DFT results

HgPt2Se3 (space group P-3m1) by r²SCAN+rVV10 => cell volume per atom 21 A^3/atom; vs measured: HgPt2Se3 (C2/m): volume = 23.82 Å³/atom (diffraction)
trigonal LaOSi (space group No. 164) by r²SCAN => cell volume per atom 20 A^3/atom